{"formula": "C2 Nb1 Sc1", "sg": "R-3m", "xc": "DFT (PBEsol)", "lattice constant a [Å]": 3.171, "cell parameter along the c axis [Å]": 15.76, "mass density [g/cc]": 5.876, "mean nearest-neighbor separation [Å]": 2.233, "minimum nearest-neighbour distance [Å]": 2.213}
{"formula": "(1 1 0) Au1 Sn3 surface", "sg": "P4/mmm", "case": "thickness t = 6.3 Å", "xc": "DFT (PBEsol)", "vacuum work function [eV]": 4.19}
{"formula": "hexagonal FeGe", "sg": "P6/mmm", "case": "(10-10) surface, 11.3 Å film", "xc": "DFT (PBEsol)", "calculated band gap [eV]": 0.00, "measured": "bulk FeGe (hexagonal kagome (CoSn type), P6/mmm): band gap = 0 eV (metallic, no gap)"}
{"formula": "Al2 Ga1 Sb3", "sg": "P3m1", "case": "neutral V_Sb (next to 3 Al and 1 Ga), supercell size: 24 atoms", "xc": "SCAN", "remark": "doubtful: the moment doesn't fit the electron count, so bands are partly filled on this k-mesh", "cell spin magnetic moment [Bohr magnetons]": 0.876, "largest atomic spin magnetic moment [Bohr magnetons]": 0.057}